Calculated properties

ZnBi5 (P-62m), at 6 GPa; optB88-vdW; volume per atom: 28.4 Å3/atom
γ-CuTi-type TiAg, (001) plane strained biaxially by -0.75%; EAM (force field); volume per atom: 17.6 Å3/atom [experimental value: unstrained TiAg (P4/mmm): volume = 17.17 Å³/atom (diffraction)]
orthorhombic PtNi₇Si₄ (Pmm2, no. 25); SevenNet-0 (machine-learned potential); volume per atom: 11.6 Å3/atom
monoclinic NiAgCu₂ (P2, no. 3); DFT-PBEsol; volume per atom: 12.5 Å3/atom
antiperovskite La3InO (Pm-3m); r2SCAN+rVV10; volume per atom: 26.0 Å3/atom
pyrophanite (MnTiO₃), (0001) plane strained biaxially by -1.5%; rigid-ion Morse (force field); volume per atom: 11.0 Å3/atom [experimental value: unstrained MnTiO3 (R-3): volume = 10.89 Å³/atom (diffraction)]
trigonal Ti₃Ta₃C₄Si₂ (P3m1, no. 156), (0001) plane strained biaxially by +1.6%; DFT-r2SCAN; volume per atom: 12.7 Å3/atom
Ru (Fm-3m); DFT-r2SCAN; volume per atom: 13.6 Å3/atom [experimental value: Ru (P63/mmc): volume = 13.55 Å³/atom (diffraction)]
trigonal HfZrSn₂S₈ (P3m1, no. 156), (0001) plane strained biaxially by +0.8%; DFT (LDA); volume per atom: 21.7 Å3/atom
orthorhombic IrCoNiSi₆ (Imm2, no. 44); SevenNet-l3i5 (machine-learned potential); volume per atom: 13.9 Å3/atom
trigonal CoZnO₂ (P3m1, no. 156), (0001) plane strained biaxially by +1.5%; DFT-PBE (remark: not the ground state); volume per atom: 12.3 Å3/atom
InAlN2 (Cm), -0.8% biaxial strain in the (001) plane; MACE-MPA-0 (machine-learned potential); volume per atom: 13.0 Å3/atom
trigonal Hg₂STe (P3m1, no. 156); PET-OMat-S (machine-learned potential); volume per atom: 31.9 Å3/atom
MnTi₂O₄ spinel; CHGNet 0.3.0 (machine-learned potential); volume per atom: 11.5 Å3/atom
hexagonal TaGe (P6₃/mmc, no. 194); DFT-PBE; volume per atom: 22.2 Å3/atom
marcasite-type NiSb₂, (010) plane strained biaxially by +1.6%; rev-vdW-DF2; volume per atom: 22.7 Å3/atom [experimental value: unstrained NiSb2 (Pnnm): volume = 19.00 Å³/atom (diffraction)]